Calculations on Cs2KBiCl6 in R-3 with r2SCAN+rVV10 yield a computed band gap of 4.4 eV. In experiments on Cs2KBiCl6 (Fm-3m), the optical gap is 3.35 eV (powder, diffuse reflectance).
Calculations on ScOI in P4/nmm with DD-r2SCANH with spin-orbit coupling yield a computed band gap of 3.5 eV.
Calculations on λ-Ta2O5 in Pbam with hybrid DFT (HSE06) yield a computed band gap of 3.8 eV. In experiments on Ta2O5 (Amm2), the band gap is 4.0 eV (powder, diffuse reflectance).
Calculations on PdGaSi in F-43m with DFT (LDA) yield a computed band gap of 0.0 eV.